## BaTiOF4 in Pbcm, Ti 2p3/2 core level
hybrid DFT (HSE06) results
binding energy from the valence band top: 455.74 eV

## sulvanite-type Cu3TaS4 in P-43m, holes
r²SCAN with spin–orbit coupling results
Seebeck coefficient at 300 K (doping 1e+18 per cm³): 568 μV/K
Seebeck coefficient at 300 K (doping 1e+19 per cm³): 374 μV/K
Seebeck coefficient at 300 K (doping 1e+20 per cm³): 206 μV/K
Seebeck coefficient at 300 K (doping 1e+21 per cm³): 79 μV/K

## monoclinic KCeSiS4 in P2_1/m
r²SCAN+rVV10 results
volume: 24.9 Å³/atom
measured: volume 25.07 Å³/atom (diffraction)

## monoclinic Bi14Mo5O36 in C2
DFT (r2SCAN) results
elastic constant (C46): 2.6 GPa

## cubic Ca2NH in Fd-3m, electrons in the conduction band
HSE06 with spin–orbit coupling results
Seebeck coefficient at 600 K (doping 1e+18 per cm³): -621 μV/K
Seebeck coefficient at 600 K (doping 1e+19 per cm³): -423 μV/K
Seebeck coefficient at 600 K (doping 1e+20 per cm³): -232 μV/K
Seebeck coefficient at 600 K (doping 1e+21 per cm³): -91 μV/K

## monoclinic Cs4IrO4 in C2/m
r²SCAN and HSE06 results
static dielectric constant: 9.8

## tetragonal NbN in I4_1md
DFT (r2SCAN) results
powder d: 195 pm/V
largest d with pump and harmonic polarised alike: 231 pm/V
Miller ratio: 0.020 pm/V

## Pb3Zr2TiO9 in Cm, electrons
r²SCAN with spin–orbit coupling results
Seebeck coefficient at 600 K (doping 1e+18 per cm³): -630 μV/K
Seebeck coefficient at 600 K (doping 1e+19 per cm³): -433 μV/K
Seebeck coefficient at 600 K (doping 1e+20 per cm³): -247 μV/K
Seebeck coefficient at 600 K (doping 1e+21 per cm³): -98 μV/K

## tetragonal YAgTe2 in P-42_1m
DFT (r2SCAN) results
refractive indices for light polarised (across c): 3.167
refractive indices for light polarised (along c): 3.025

## rhombohedral Al7S10 in R32, positive charge carriers (holes)
r²SCAN with spin–orbit coupling results
Seebeck coefficient at 600 K (doping 1e+18 per cm³): 744 μV/K
Seebeck coefficient at 600 K (doping 1e+19 per cm³): 545 μV/K
Seebeck coefficient at 600 K (doping 1e+20 per cm³): 346 μV/K
Seebeck coefficient at 600 K (doping 1e+21 per cm³): 149 μV/K

## orthorhombic Ag2GeTe2Se in Cmc2_1
r²SCAN with spin–orbit coupling results
remark: The undoped crystal's own electrons and holes change the coefficient by 10 μV/K or more up to 10¹⁸ per cm³ at 300 K, up to 10¹⁹ at 600 K and up to 10²⁰ at 900 K, and the second set's often at heavier doping and lower temperature too. Those values, of which some even have their sign reversed, hang on the gap, and on giving electrons and holes the same relaxation time. r2SCAN usually makes a gap too narrow. HSE06 gives these bands a gap of 0.53 eV
undoped Seebeck coefficient (c, 300 K): -248 μV/K
undoped Seebeck coefficient (c, 600 K): -137 μV/K
undoped Seebeck coefficient (c, 900 K): -83 μV/K

## BiB3O6 in Pca21
DFT (r2SCAN) results
formation energy: -2.31 eV/atom